Calculated properties

crystal  symmetry  system  experiment  theory  cell volume per atom [Å³/atom]
La3Si2  P4/mbm  at 3 GPa  -  SevenNet-l3i5 (machine-learned potential)  26.7
Cl6 Cs2 Ge1 Sn1  No. 6  -  -  DFT-LDA  30.8
ilmenite LiNbO₃  -  -2.4% (0001) biaxial strain  unstrained LiNbO3 (R-3): volume 11.26 Å³/atom (diffraction)  r²SCAN+D3(BJ)  10.5
Al4 Ir1 Pt3  No. 146  -2% strain applied along the [0001] axis  -  DFT (PBE)  14.6
Ag1 Al1 Co1 Ti1  No. 99  -1.2% (001) biaxial strain  -  WC  14.0
ordered ZnS₀.₆Se₀.₄  No. 160  -  -  r²SCAN+D3(BJ)-ATM  20.6
Pd  Fm-3m  at 5 GPa  Pd (Fm-3m) at ambient pressure: volume 14.75 Å³/atom (diffraction)  PET-OMat-S (machine-learned potential)  14.9
matlockite-type BaFI  P4/nmm  -  volume 28.74 Å³/atom (diffraction)  DFT (PBEsol)  27.7
Pb4Sn2P2O13  Imm2  -  -  MACE-MPA-0 (machine-learned potential)  12.9
Hf2 O6 Sn1  No. 164  -  -  PET-MAD-S 1.6+D3(BJ) (machine-learned potential)  10.7
Cu3Au-type AuAg₃  -  -  -  PET-OMat-S (machine-learned potential)  17.8
IrAl3Cu2  P4mm  at 1.5 GPa  -  PET-OMat-S (machine-learned potential)  14.2
Pu2C3-type Y₂C₃  -  +1.5% (001) biaxial strain  -  r2SCAN meta-GGA  14.3
BaCd2Sb2  P-3m1  -  -  r2SCAN meta-GGA  32.8
fresnoite (Ba₂TiSi₂O₈)  -  -1.5% (100) biaxial strain  unstrained Ba2TiSi2O8 (P4bm): volume 16.17 Å³/atom (diffraction)  PET-MAD-S 1.6 (machine-learned potential)  14.4
Ru2CoPdSi8  R-3m  -  -  SevenNet-0 (machine-learned potential)  14.7
Cd1 Mg1 S4 Zn2  No. 156  -1% strain applied along the [0001] axis  -  DFT (PBE)  22.2
Na4 O9 P2 Ti1  No. 67  -1% strain applied along the [001] axis  -  PET-OMAD-S (machine-learned potential)  13.0
Bi1 Cl6 K2 Li1  No. 123  -  -  DFT-LDA  28.0
Co1 O5 V2  No. 9  -  -  PBE+U  10.6
Si2CGe  Cm  -1.2% uniaxial strain along [100]  -  DFT (PBEsol)  14.9
Ba2 Ga1 O5 V1  No. 46  -  -  PBE+U  15.2
zinc-blende SiGe  F-43m  -  -  SevenNet-l3i5 (machine-learned potential)  21.9
double perovskite Ba₂CoReO₆  -  -  -  DFT (PBE)  13.5
MnRu2Al  I4/mmm  -1% biaxial strain in the (001) plane  -  DFT (PBEsol)  12.7
WHfS3Te  P3m1  -  -  PBE+D3(BJ)  20.9
Ni3 O7 Sb2  No. 36  -  -  PBE+U  11.8
Al1 Mg6 Sn1  No. 187  -  -  SevenNet-l3i5 (machine-learned potential)  21.9
Ge1 O4 Th1  No. 141  -  volume 14.24 Å³/atom (diffraction)  r²SCAN+rVV10  14.3
Bi1 Cl1 Te1  No. 186  +0.8% (0001) biaxial strain  -  PET-OMAD-S+D3(BJ) (machine-learned potential)  30.4
γ-TeO₂  -  -1% (100) biaxial strain  unstrained TeO2 (P212121): volume 15.23 Å³/atom (diffraction)  DFT (PBE)  16.5
La1 O3 Y1  No. 164  -  -  DFT (PBEsol)  14.6